formula & space group & system & method & remark & result & measured \\
\hline
CaCs$_{2}$H$_{2}$Cl$_{2}$ & P4/mmm, #123 & - & HSE06@PBE & - & calculated smallest direct gap 5.080 eV & - \\
TiCdAs$_{2}$ & R3m, #160 & - & PET-OMAD-S (machine-learned potential) & - & softest optical mode frequency at q = 0 (negative if unstable) 55.90 cm⁻¹ & - \\
Cu$_{9}$FeBaAs$_{4}$ & C2/m, #12 & - & GGA-PBE & - & ΔE$_{f}$ -0.13 eV/atom & - \\
Ru$_{4}$NbTaTi$_{2}$ & P4/mmm, #123 & - & PET-OMAD-S (machine-learned potential) & - & elastic tensor component C$_{44}$ 83.74 GPa; polycrystalline Poisson's ratio ν (Hill average) 0.355; v$_{L}$ (polycrystal) 5.494 km/s; isotropic aggregate V$_{S}$ 2.603 km/s; Debye temperature Θ$_{D}$ from the average sound velocity 354.7 K & - \\
CdCuMg$_{2}$ & Fm-3m, #225 & - & DFT-LDA & without LO-TO splitting & highest phonon wavenumber at q = 0 (without LO–TO splitting) 249 cm⁻¹ & - \\
Ti2SiGe & Pmmm & +1% biaxial strain in the (001) plane, other dimensions held & GGA-PBEsol & - & electronic DOS in a window of about ±0.2 eV centered on the Fermi energy 0.628 states/eV per atom & - \\
boron nitride & P-6m2, #187 & - & GFN1-xTB (tight binding) & without LO-TO splitting & highest phonon wavenumber at q = 0 (without LO–TO splitting) 1255 cm⁻¹ & BN (hexagonal, AA' stacking, P63/mmc): highest zone-centre phonon 1366 cm⁻¹ (Raman spectroscopy) \\
Pd$_{3}$Ru$_{3}$Sc$_{2}$C$_{2}$ & P-4m2, #115 & - & revPBE & - & ΔE$_{f}$ -0.27 eV/atom & - \\
Ga$_{2}$In$_{2}$AsSb$_{3}$ & Cm, #8 & +0.5% isotropic strain within the (001) plane & PET-OMat-S+D3(BJ) (machine-learned potential) & - & energy relative to the unstrained structure 0.409 meV atom⁻¹; mean in-plane stress (negative in compression) 0.413 GPa & - \\
CSi$_{2}$ & Imm2, #44 & - & PET-MAD-S 1.6 (machine-learned potential) & - & V/N 12.8 Å³ per atom & - \\
Ga$_{2}$CaP$_{2}$ & P6$_{3}$/mmc, #194 & - & PBE+D3 & - & V/N 21.2 Å³ per atom & - \\
MoHfLi$_{2}$O$_{6}$ & R3, #146 & - & GGA-PBE & doubtful & hole effective mass (harmonic mean over directions) 2.720 m_e & - \\
Hg$_{2}$La & P6/mmm, #191 & - & GGA-PBEsol & - & V/N 25.3 Å³ per atom & volume 25.83 Å³/atom (diffraction) \\
NiCu2Al2 & R3m & - & SevenNet-l3i5 (machine-learned potential) & - & B$_{0}$ 151 GPa & - \\
Co8 Dy1 Ni1 Si2 & I4_1/amd & - & GGA-PBE & - & V/N 12.1 Å³ per atom & - \\
Y2SiGeO7 & Cm & - & HSEsol & - & calculated bandgap energy 6.16 eV & - \\
sodium oxide & Pnma, #62 & - & PBE+D3(BJ) & doubtful & hole effective mass (harmonic mean over directions) 1.054 m_e & - \\
Ge4S7Se & P3m1 & +1% biaxial strain in the (0001) plane & PBE+D3 & - & V/N 20.6 Å³ per atom & - \\
Mo$_{4}$VSi$_{10}$ & I4/mmm, #139 & under 5 GPa pressure & DFT-LDA & - & electronic DOS in a window of about ±0.4 eV centered on the Fermi energy 0.202 states/eV per atom & - \\
InPd$_{2}$Sb & Pmma, #51 & +1% isotropic strain within the (010) plane & GGA-PBE & - & V/N 21.0 Å³ per atom & - \\
In2GaAl2N5 & Cm & - & PET-MAD-S 1.6 (machine-learned potential) & - & softest optical mode frequency at q = 0 (negative if unstable) 94.42 cm⁻¹ & - \\
B1 chromium nitride & - & - & r2SCAN meta-GGA & not the ground state & magnetic moment per atom 1.46 μB per atom & - \\
Pb2GeSiO8 & Cmm2 & - & GGA-PBEsol & - & ΔE$_{f}$ -1.50 eV/atom & - \\
CrMo$_{2}$Zr & P2/m, #10 & - & GGA-PBE & - & electronic DOS in a window of about ±0.2 eV centered on the Fermi energy 0.859 states/eV per atom; ⟨v$_{F}$⟩ 4.465 10⁵ m/s; modulus of rigidity (Hill average) 62.40 GPa; Hill Young's modulus E$_{H}$ 169.0 GPa; polycrystalline Poisson's ratio ν (Hill average) 0.354; v$_{L}$ (polycrystal) 5.671 km/s & - \\
Al$_{2}$NP & P3m1, #156 & -1% isotropic strain within the (0001) plane & GGA-PBEsol & without LO-TO splitting & highest phonon wavenumber at q = 0 (without LO–TO splitting) 646 cm⁻¹ & - \\
Cu$_{4}$LiPAs$_{2}$ & P4/mmm, #123 & - & GGA-PBEsol & - & electronic DOS in a window of about ±0.2 eV centered on the Fermi energy 0.509 states/eV per atom & - \\
tin diselenide & Ibam, #72 & - & DFT-LDA & - & V/N 29.0 Å³ per atom & SnSe2 (P-3m1): volume 25.73 Å³/atom (diffraction) \\
MoWSe$_{2}$Te$_{2}$ & P-6m2, #187 & -1.2% isotropic strain within the (0001) plane & PBE+D3(BJ) & - & V/N 21.4 Å³ per atom & - \\
VMoS$_{4}$ & P-3m1, #164 & under uniaxial strain of -0.5% in the [1-100] direction & PBE+D3(BJ) & - & V/N 16.8 Å³ per atom & - \\
HfSi$_{5}$C$_{3}$Ge$_{3}$ & Pm, #6 & - & r2SCAN meta-GGA & - & electronic DOS in a window of about ±0.4 eV centered on the Fermi energy 0.271 states/eV per atom & - \\
paraelectric lithium niobate & R-3c, #167 & under 4.5 GPa pressure & DFT-LDA & - & effective mass of electrons 0.59 m_e & - \\
ordered Mg$_{0.2}$Hg$_{0.8}$Se & I-4m2, #119 & - & PET-OMat-S (machine-learned potential) & - & modulus of rigidity (Hill average) 14.94 GPa; Hill Young's modulus E$_{H}$ 40.01 GPa; elastic tensor component C$_{11}$ 67.67 GPa; elastic tensor component C$_{12}$ 22.74 GPa; elastic tensor component C$_{13}$ 35.89 GPa; elastic tensor component C$_{33}$ 50.22 GPa & - \\